First-principles data

According to r²SCAN+rVV10, Na3PaTe4 (I-43m) (remark: without LO-TO splitting) has an ω$_{max}$(Γ) of 161 cm^-1.
At the r²SCAN, of the electrons alone, at long wavelengths level, orthorhombic LaTeCl (Pnma, orthorhombic) shows a linear birefringence of 0.114 and a real part of the refractive index of 2.720.
At the PBEsol level, orthorhombic ThAlGeSi (Cmcm, orthorhombic) shows a constant-volume pressure rise per kelvin at room temperature from DFT-PBEsol of 4.28 MPa/K.
According to r²SCAN, averaged at 300 K, orthorhombic CaSi$_2$H$_4$I$_2$ (Fmm2, orthorhombic) has an average hole effective mass of 0.53 m_0.
At the r²SCAN level, TiNiSi-type LaPtSn (Pnma, orthorhombic) shows an electron velocity at the Fermi level of 3.45 10⁵ m/s.
According to r²SCAN, for one domain at 0 K, KH2PO4 (Fdd2) has an absolute c-axis piezoelectric strain coefficient d$_{33}$ of 2.1 pC/N.
At the PBEsol level, tetragonal NaAu$_4$Al$_4$ (I422, tetragonal) shows a heat of formation of -0.4 eV atom⁻¹.
According to r²SCAN, orthorhombic Y$_2$Ge$_3$ (Immm, orthorhombic) has a net magnetization of 0.0 μB/atom.
According to the Wannier-Mott model (on r²SCAN's masses and permittivity), tetragonal lithium carbodiimide (Li$_2$CN$_2$) (I4/mmm, tetragonal) has a Wannier–Mott exciton Rydberg energy Ry* of 0.879 eV and an a$_{exc}$ (Wannier-Mott) of 3.2 Å.
At the r²SCAN+rVV10 level, HfNF (R-3m) shows a min. optical phonon freq. (Γ point) of 118 cm^-1, a wavenumber of the highest vibrational mode at the Brillouin zone center with TO–LO splitting of 748 cm^-1 and a lowest principal static relative permittivity of 17.36.
According to r²SCAN, orthorhombic Li$_3$CuO$_2$ (Ibam, orthorhombic) has a net magnetization of 0.0 μB/atom.
According to r²SCAN, hexagonal HfWSi (P$\bar{6}$2m, hexagonal) has a heat of formation of -0.5 eV atom⁻¹.
At the linear response in PBEsol level, MoRe (Pm-3m) shows a λ$_{ep}$ of 1.67.
According to HSE06, monoclinic LiOH·H$_2$O (C2/m, monoclinic) has a theoretical energy gap of 6.8 eV.
At the r²SCAN, from the Fermi surface level, monoclinic trititanium pentoxide (Ti$_3$O$_5$) (C2/m, monoclinic) shows a mean plasma energy ħω_p of 2.49 eV.
At the r²SCAN level, α-gallium oxyhydroxide shows an electron effective mass in the lightest direction of 0.32 m_0, an effective electron mass m$_n$* in the direction of largest mass of 0.38 m_0, a DOS effective mass of electrons m$_{de}$ of 0.34 m_0, an energy separation to the next conduction band at the CBM of 1.56 eV, a minimum interband spacing to the next-higher band over near-edge electron states of 1.19 eV and a smallest principal effective mass of holes of 0.67 m_0.
At the a learned potential, Reuss's bound at 300 K, on a structure that the potential relaxed and DFT didn't level, ScMg4Rh6P6 (Im-3m) shows a K$_R$ (300 K, MLIP) of 146.5 GPa.
At the r²SCAN level, hexagonal LiAuSn (P6$_3$/mmc, hexagonal) shows a heat of formation of -0.4 eV atom⁻¹.
In experiments on MgO (Fm-3m), the volume is 9.35 Å³/atom (300 K, diffraction). At the HSE06 level, h-magnesia shows a V/N of 11 A^3/atom.
At the HSE06 level, rhombohedral Pb$_3$(BO$_3$)$_2$ (R$\bar{3}$c, rhombohedral) shows a theoretical smallest direct band-gap energy E$_g$,dir of 4.12 eV and a theoretical band gap in the presence of spin-orbit coupling of 3.66 eV.
According to r²SCAN, rhombohedral LiCdF$_3$ (R3c, rhombohedral) has a net magnetization of 0.0 μB/atom.
At the r²SCAN level, cubic NaTl$_3$ (Pm$\bar{3}$m, cubic) shows a net magnetization of 0.0 μB/atom.
At the PBEsol level, ThCr2Si2-type YIr$_2$Si$_2$ shows a bulk resistivity at room temperature of 17 micro-ohm cm.
At the Boltzmann equation in PET-MAD (on a structure that the potential relaxed and DFT didn't) level, Na2CdSnO4 (P2/m) (temperature: 300) shows a phonon mean free path at 50% cumulative lattice thermal conductivity at room temperature (BTE, machine-learning potential) of 12.0 nm.
According to r²SCAN, cubic Sc$_6$Ir$_7$Al$_{16}$ (Fm$\bar{3}$m, cubic) has a V/N of 16 A^3/atom.
At the r²SCAN+rVV10 level, hexagonal KZnP (P6$_3$/mmc, hexagonal) shows a D$_{calc}$ of 3.16 g/cm3, a ΔE vs. competing phases of -103 meV per atom and a cohesive energy (E$_{coh}$) of 2.63 eV atom⁻¹.
According to r²SCAN, trigonal Cd$_2$PbAs$_2$ (P$\bar{3}$m1, trigonal) has a D$_{calc}$ of 7.60 g/cm3, a ΔE vs. competing phases of -17 meV per atom and a cohesive energy (E$_{coh}$) of 2.32 eV atom⁻¹.
According to r²SCAN, La2IrIn8 (P4/mmm) has a heat of formation of -0.6 eV atom⁻¹.
At the HSE06 level, NaN3 (I4/mcm) shows a theoretical smallest direct band-gap energy E$_g$,dir of 4.96 eV.
At the an independent-particle absorption spectrum (r²SCAN, shifted to HSE06's gap) level, monoclinic K$_3$P$_4$F$_3$ (P2/m, monoclinic) (gap: HSE06, wavelength: 589, thickness: 500) shows a theoretical absorption onset relative to the band gap of 0.18 eV, a difference in optical absorption threshold between polarizations of 1.55 eV, an optical absorption coefficient α at 589 nm of 5.70 per μm, a photovoltaic efficiency limit for an absorber thickness of 500 nm of 24.5 %, a real part of the complex refractive index at 589 nm of 2.40 and a Δn at 589 nm of 0.535.
At the r²SCAN level, MgHgSn (P4mm) shows a V/N of 23 A^3/atom.
According to r²SCAN+rVV10, monoclinic K$_3$CuAu$_2$Bi$_2$ (C2/m, monoclinic) has a DOS effective mass of electrons m$_{de}$ of 0.41 m_0, an electron effective mass in the lightest direction of 0.15 m_0, an effective electron mass m$_n$* in the direction of largest mass of 3.87 m_0, an energy separation to the next conduction band at the CBM of 0.92 eV, a hole DOS mass of 0.68 m_0 and a smallest principal effective mass of holes of 0.23 m_0.